DFT results

[WC] CoZn₆Pd [P4/mmm], pressurized to 20 GPa: calculated Eg = 0.00 eV
[GGA-PBEsol] RbNa₂Cu₃P₂ [R3̄m]: elastic stiffness constant C13 = 24.56 GPa, elastic stiffness constant C33 = 48.17 GPa, elastic stiffness constant C44 = 31.05 GPa, Hill-averaged Poisson ratio = 0.239, polycrystalline longitudinal sound velocity = 4.047 km s⁻¹, polycrystalline transverse sound velocity = 2.371 km s⁻¹
[LAK] PdPbI₆ [R3̄m] (remark: doubtful: the average over energy may be far from the value at the Fermi level itself, and can even change the other way): density of states within about 0.2 eV of the Fermi energy = 0.338 states/eV per atom
[PET-OMat-S (machine-learned potential)] FeCuSi [P63/mmc] (remark: not the ground state): lowest q = 0 optical phonon frequency ν_opt (minus sign if imaginary) = 72.25 cm⁻¹
[r²SCAN] hafnium orthosilicate [I4₁/amd], biaxially strained by +0.5% in the (001) plane: volume = 10.8 Å^3/atom [lab value: unstrained HfSiO4 (I41/amd): volume = 10.73 Å³/atom (diffraction)]
[HSE] Mg3Cd2ZnSe6 [P-4m2]: volume = 26.6 Å^3/atom
[rVV10] C₈H₁₈N₂Te₄ [C2/m], pressurized to 2 GPa: volume = 11.2 Å^3/atom
[TASK] HgSnSeTe [P63mc], at 4.5 GPa: strong optical absorption onset E_onset at 10 μm⁻¹ = 1.745 eV, reflectivity at 589 nm = 40.16 %, refractive index at 589 nm = 3.862, absorption index k at 589 nm = 1.475, refractive index at 193 nm = 1.899, absorption index k at 193 nm = 1.686
[HSE] Nb₅In₃ [Cmmm], lattice fixed to that of Hf₅In₃: density of states within about 0.2 eV of the Fermi energy = 0.684 states/eV per atom
[r²SCAN] Nb₅CN₄ [R3̄m], pressurized to 1.5 GPa: lattice parameter a = 3.128 Å, c lattice constant = 38.30 Å, ρ = 8.174 g/cc, nearest-neighbor distance averaged over all atoms = 2.192 Å, smallest first-neighbour distance of nitrogen = 2.188 Å, longest center-to-vertex distance in the N coordination polyhedron = 2.282 Å
[r²SCAN] TlRuCrO6 [P-31c]: ρ = 7.144 g/cc, nearest-neighbor distance averaged over all atoms = 1.960 Å, lattice parameter a = 5.086 Å, c lattice constant = 9.408 Å
[r²SCAN] Sr₃Ga₂As₄ [C2/c], biaxially strained by +1.6% in the (100) plane: directionally averaged hole effective mass (harmonic mean) = 0.271 m₀, ΔE vs. the undeformed cell = 3.814 meV atom⁻¹, avg. in-plane stress (+ = tension) = 1.426 GPa
[rigid-ion Morse (force field)] rutile-type zirconium oxide [P4₂/mnm]: energy relative to the Pbcn phase = -18.10 meV atom⁻¹
[GGA-PBEsol] Bi2GaS4Cl [C2/m], at 1.5 GPa (remark: doubtful: it relaxed to a cell whose proportions differ from the given one's by over 8%): CBM effective mass = 0.25 m₀
[GGA-PBEsol] WV₂C [Cmcm]: density of states within about 0.2 eV of the Fermi energy = 0.483 states/eV per atom
[PET-MAD-S 1.6 (machine-learned potential)] Cu₂CdSnS₂Se₂ [Pc]: polycrystalline transverse sound velocity = 2.031 km s⁻¹, Debye temperature from elastic wave velocities = 239.4 K